| Formula | Symmetry | System | Theory | Remark | Result | lab value |
|---|---|---|---|---|---|---|
| Zn$_2$SiO$_4$-I | - | - | DD-RSH-CAM | - | calculated maximum bandgap in the neighbourhood of the Fermi energy 7.250 eV; calculated gap between the highest occupied and lowest unoccupied levels 7.250 eV | band gap 5.4 eV (willemite) |
| Al$_3$As$_2$Sb | Pmn2$_1$ | zinc-for-aluminum substitution ($\mathrm{Zn_{Al}}$) (next to 4 As), 4.17% Zn doping | optB88-vdW | - | calculated maximum bandgap in the neighbourhood of the Fermi energy 0.933 eV; calculated gap between the highest occupied and lowest unoccupied levels 0.000 eV | - |
| As$_2$Se$_3$ | C2/m | tantalum-for-arsenic substitution ($\mathrm{Ta_{As}}$) (6-fold site), 1 out of 12 | HSE06+D3(BJ) | - | calculated maximum bandgap in the neighbourhood of the Fermi energy 0.792 eV; calculated gap between the highest occupied and lowest unoccupied levels 0.000 eV | undoped As2Se3 (amorphous): optical gap 1.7 eV (optical absorption edge) |
| orthorhombic SiSe$_2$ | - | - | HSE06+D3(BJ) | - | calculated maximum bandgap in the neighbourhood of the Fermi energy 2.696 eV; calculated gap between the highest occupied and lowest unoccupied levels 2.696 eV | SiSe2 (phase not stated): band gap 2.4 eV |
| Li$_3$HTeO$_4$ | P2$_1$/m | neutral oxygen monovacancy ($\mathrm{V_{O}}$) (next to 1 H), 36 atoms per supercell | GW (G0W0@r2SCAN) | - | calculated maximum bandgap in the neighbourhood of the Fermi energy 6.017 eV; calculated gap between the highest occupied and lowest unoccupied levels 6.017 eV | - |
| SrI$_2$ | R-3m | - | HSE06+D3 | - | calculated maximum bandgap in the neighbourhood of the Fermi energy 4.798 eV; calculated gap between the highest occupied and lowest unoccupied levels 4.798 eV | - |
| MgPbSSe | P2/m | neutral Pb-on-S antisite, 32-atom cell | hybrid DFT (HSE06) | doubtful: the moment doesn't fit the electron count, so bands are partly filled on this k-mesh | calculated maximum bandgap in the neighbourhood of the Fermi energy 0.430 eV; calculated gap between the highest occupied and lowest unoccupied levels 0.000 eV; total magnetic moment per cell 1.75 Bohr magnetons; highest spin moment of any atom 0.410 Bohr magnetons | - |
| ordered AlP$_{0.5}$As$_{0.5}$ | R3m | neutral arsenic-on-phosphorus antisite ($\mathrm{As_{P}}$) (site 3 of 4), 48 atoms per supercell | hybrid DFT (HSE06) | - | calculated maximum bandgap in the neighbourhood of the Fermi energy 1.980 eV; calculated gap between the highest occupied and lowest unoccupied levels 1.980 eV | - |
| stannite-type SnZnCu$_2$S$_4$ | - | iron-for-tin substitution ($\mathrm{Fe_{Sn}}$), 1 out of 4 | DFT (r2SCAN) | - | calculated maximum bandgap in the neighbourhood of the Fermi energy 0.224 eV; calculated gap between the highest occupied and lowest unoccupied levels 0.000 eV | - |
| Zn$_6$PbBeS$_8$ | Cm | neutral sulfur monovacancy ($\mathrm{V_{S}}$) (site 3 of 8), 32 atoms per supercell | hybrid DFT (HSE06) | - | calculated maximum bandgap in the neighbourhood of the Fermi energy 1.149 eV; calculated gap between the highest occupied and lowest unoccupied levels 0.546 eV | - |
| Zn$_4$HgMgS$_6$ | P3m1 | neutral interstitial lithium atom ($\mathrm{Li_{i}}$), 36 atoms per supercell | hybrid DFT (HSE06) | - | calculated maximum bandgap in the neighbourhood of the Fermi energy 2.067 eV; calculated gap between the highest occupied and lowest unoccupied levels 0.000 eV | - |
| BiNiY | I-4m2 | selenium-for-bismuth substitution ($\mathrm{Se_{Bi}}$), +2% (001) epitaxial strain, dopant fraction 1/8 | LAK | - | calculated maximum bandgap in the neighbourhood of the Fermi energy 0.273 eV; calculated gap between the highest occupied and lowest unoccupied levels 0.000 eV | - |
| ordered BiSbS$_{0.5}$Te$_{2.5}$ | Cm | iodine-for-tellurium substitution ($\mathrm{I_{Te}}$) (site 5 of 5), 1 out of 15 | HSE06+D3(BJ) | - | calculated maximum bandgap in the neighbourhood of the Fermi energy 0.604 eV; calculated gap between the highest occupied and lowest unoccupied levels 0.000 eV | - |
| Nb$_8$Cu$_2$O$_{21}$ | C2/m | - | hybrid DFT (HSE06) | - | calculated maximum bandgap in the neighbourhood of the Fermi energy 2.272 eV; calculated gap between the highest occupied and lowest unoccupied levels 2.272 eV | band gap 1.65 eV (powder, UV-vis diffuse reflectance) |
| SnAgCsCl$_6$ | P312 | neutral interstitial xenon atom ($\mathrm{Xe_{i}}$), 27 atoms per supercell | DFT (r2SCAN) | - | calculated maximum bandgap in the neighbourhood of the Fermi energy 2.592 eV; calculated gap between the highest occupied and lowest unoccupied levels 2.592 eV | - |
| ordered GaP$_{0.125}$As$_{0.875}$ | P2 | aluminum-for-gallium substitution ($\mathrm{Al_{Ga}}$) (site 3 of 4), 1 out of 16 | DFT (r2SCAN) | - | calculated maximum bandgap in the neighbourhood of the Fermi energy 1.211 eV; calculated gap between the highest occupied and lowest unoccupied levels 1.211 eV | - |
| H4MnAs3NS6 | R3 | - | hybrid DFT (HSE06) | - | calculated maximum bandgap in the neighbourhood of the Fermi energy 2.784 eV; calculated gap between the highest occupied and lowest unoccupied levels 2.784 eV; highest spin moment of any atom 4.528 Bohr magnetons | band gap 2.08 eV (optical absorption edge) |
| Sn$_2$S$_3$ | - | sheet | rev-vdW-DF2 | - | calculated maximum bandgap in the neighbourhood of the Fermi energy 1.032 eV; calculated gap between the highest occupied and lowest unoccupied levels 1.032 eV | - |
| Al$_7$As$_2$Sb$_5$ | R3m | - | DFT (r2SCAN) | - | calculated maximum bandgap in the neighbourhood of the Fermi energy 0.782 eV; calculated gap between the highest occupied and lowest unoccupied levels 0.782 eV | - |
| ordered Ga$_{0.625}$Al$_{0.375}$N | R3m | boron-for-gallium substitution ($\mathrm{B_{Ga}}$) (site 4 of 5), 20% B doping | r2SCAN+SOC | - | calculated maximum bandgap in the neighbourhood of the Fermi energy 2.768 eV; calculated gap between the highest occupied and lowest unoccupied levels 2.768 eV | - |
| CdI2-type HfS$_2$ | - | - | hybrid DFT (HSE06) | - | calculated maximum bandgap in the neighbourhood of the Fermi energy 1.853 eV; calculated gap between the highest occupied and lowest unoccupied levels 1.853 eV | band gap 1.96 eV (n-type) |
| InZn$_2$AgTe$_4$ | I-42m | - | WC | - | calculated maximum bandgap in the neighbourhood of the Fermi energy 0.486 eV; calculated gap between the highest occupied and lowest unoccupied levels 0.486 eV | - |
| IrSr$_4$O$_6$ | R-3c | nickel-for-iridium substitution ($\mathrm{Ni_{Ir}}$), 1 out of 4 | CAM-B3LYP | doubtful: the cells may be in different spin or electronic states, so their differences needn't come from the stated change | calculated maximum bandgap in the neighbourhood of the Fermi energy 2.051 eV; calculated gap between the highest occupied and lowest unoccupied levels 0.000 eV; highest spin moment of any atom 0.837 Bohr magnetons | - |
| aluminium chloride (AlCl₃) | R3̄, #148 | - | RS-DDH | - | calculated maximum bandgap in the neighbourhood of the Fermi energy 8.346 eV; calculated gap between the highest occupied and lowest unoccupied levels 8.346 eV | - |